DFT results

| compound | symmetry | system | method | remark | result | experiment |
|---|---|---|---|---|---|---|
| ordered Si₀.₅Sn₀.₅ | P3̄m1, trigonal | - | PET-OMat-S (machine-learned potential) | - | mean atomic volume 27.6 Å3/atom | - |
| PbSnO₃ | Pm3̄m, cubic | at 20 GPa | r²SCAN | - | bulk modulus K 259 GPa | - |
| Sn | P63/mmc | - | PET-OMat-S (machine-learned potential) | - | ΔE vs. the cubic diamond phase 0.240 meV/atom | - |
| Y3InN4 | R-3m | -2.4% uniaxial strain along [0001] | PBEsol | - | mean atomic volume 13.6 Å3/atom | - |
| Cd2SnSiN4 | Pc | +3% shear strain between [010] and [001] | WC | - | electron effective mass m* 0.13 m_e | - |
| ordered Cd₀.₅Zn₀.₅S | P3m1, trigonal | +1.5% (112̄0) biaxial strain | PBEsol | - | a 3.968 Å; lattice parameter c 26.52 Å; density ρ 4.511 g cm⁻³; mean NN distance 2.394 Å; shortest Zn–neighbor distance in the first coordination shell 2.331 Å; maximum first-shell Zn–neighbour separation r_max 2.405 Å | - |
| HgBiO₂ | R3̄m, rhombohedral | - | MACE-MPA-0 (machine-learned potential) | doubtful: it includes the strain energy of another functional's geometry | E − E(P63/mmc) -0.42 meV/atom | - |
| Ga4N3As | P3m1 | - | PBE | - | formation energy from the elements -0.18 eV/atom | - |
| wurtzite GaAs | P63mc | - | PBE | - | a 4.050 Å; lattice parameter c 6.672 Å; density ρ 5.069 g cm⁻³; mean NN distance 2.484 Å; shortest Ga–neighbor distance in the first coordination shell 2.484 Å; maximum first-shell Ga–neighbour separation r_max 2.496 Å | a = 3.989, c = 6.564 Å (powder); GaAs (cubic, F-43m): density 5.32 g/cm³ (298 K) |
| ZrGeO₄ | P4̄m2, tetragonal | - | LAK | - | electron effective mass m* 0.31 m_e | - |
| Cr3Ge | Pm-3n | -3% uniaxial strain along [110], other dimensions held | PET-OMAD-S (machine-learned potential) | - | strain energy per atom 14.28 meV/atom; tension-positive uniaxial stress -13.69 GPa | - |
| W₂MoS₃Se₃ | - | isolated sheet, -1.2% in-plane uniaxial strain perpendicular to the shortest lattice vector | GFN1-xTB (tight binding) | - | strain energy per atom 1.406 meV/atom; in-plane uniaxial stress (+ tensile, − compressive) -1.240 N/m | - |
| NaTl-type LiCd | Fd3̄m, cubic | - | PBEsol+SOC | - | N(E) within ~0.2 eV of EF 0.321 states/eV per atom; average Fermi velocity 10.35 10⁵ m/s | - |
| Ti₃MoN₂ | Imm2, orthorhombic | -3% (001) biaxial strain | PBE | - | N(E) within ~0.2 eV of EF 0.648 states/eV per atom; strain energy per atom 34.21 meV/atom; average in-plane stress (σxx + σyy)/2 (tensile > 0) -15.77 GPa | - |
| ScInYGaN4 | P2/m | -1.6% uniaxial strain along [100] | PBEsol | - | maximum first-shell In–neighbour separation r_max 2.429 Å; average Poisson strain 0.354 % | - |
| SrHf₃O₆ | P4/mmm, tetragonal | - | MACE-MPA-0 (machine-learned potential) | - | frequency of the lowest Γ-point optical mode (negative values denote imaginary frequencies) -240.1 cm-1 | - |
| HgSiO₃ | C2/m, monoclinic | - | PBEsol | - | average of the 6 shortest interatomic distances from the Si site 1.812 Å | - |
| P₂Se₅ | Fdd2, orthorhombic | -1.2% (100) biaxial strain | optB88-vdW | - | mean atomic volume 28.4 Å3/atom | unstrained P2Se5 (P21/c): volume 26.97 Å³/atom (295 K, diffraction) |
| SnGeBi4Te8 | - | sheet | PBEsol | - | a 4.334 Å; lattice parameter b 7.528 Å; mean NN distance 3.026 Å; vertical height h between the lowest and highest atoms 11.08 Å | - |
| MgSnAs₂ | R3m, rhombohedral | - | LDA | - | formation energy from the elements -0.22 eV/atom | - |
| IrWS | Pmn2₁, orthorhombic | - | PET-MAD-S 1.6 (machine-learned potential) | doubtful: it relaxed to a cell whose proportions differ from the given one's by over 8% | formation energy from the elements 0.03 eV/atom | - |
| alpha-CsPbI3 | Pm-3m | - | WC | - | electron effective mass m* 0.16 m_e | - |
| NaInS₂ | Pna2₁, orthorhombic | - | PBE | - | calculated band gap Eg 2.19 eV | NaInS2 (R-3m): band gap 2.3 eV |
| 6H-SiC | P6₃mc, hexagonal | -1% (0001) biaxial strain | GFN1-xTB (tight binding) | - | electron effective mass m* 0.61 m_e | unstrained SiC (6H, P63mc): electron mass 0.61 m_e |
| Pt4Ni4Pd3Si5 | Pm | +2.25% shear strain between [010] and [001] | r²SCAN | - | calculated band gap Eg 0.00 eV | - |
| HfZrV₂Si₄ | Pmm2, orthorhombic | - | PBEsol | - | mean atomic volume 15.3 Å3/atom | - |
| ordered Mn₃Ga₀.₅Al₀.₅ | Cmmm, orthorhombic | (001)-plane biaxial strain: +2.4%, cell clamped out of plane | PET-OMat-S (machine-learned potential) | - | strain energy per atom 13.13 meV/atom; average in-plane stress (σxx + σyy)/2 (tensile > 0) 7.693 GPa | - |
| MnPtPdNi | Pmmm, orthorhombic | - | PBEsol | - | formation energy from the elements -0.20 eV/atom | - |
| W₂Rh₂C | R3̄m, rhombohedral | - | PET-OMAD-S (machine-learned potential) | - | mean atomic volume 12.8 Å3/atom | - |
| CdCl2 | R-3m | - | PET-OMat-S+D3(BJ) (machine-learned potential) | - | mean atomic volume 25.2 Å3/atom | volume 24.94 Å³/atom (diffraction) |
| ScAl₃O₆ | Cm, monoclinic | -0.5% (100) biaxial strain | rigid-ion Morse (force field) | - | mean atomic volume 9.7 Å3/atom | - |
| NbSiC2 | P63mc | at 8 GPa | rVV10 | - | mean atomic volume 12.1 Å3/atom | - |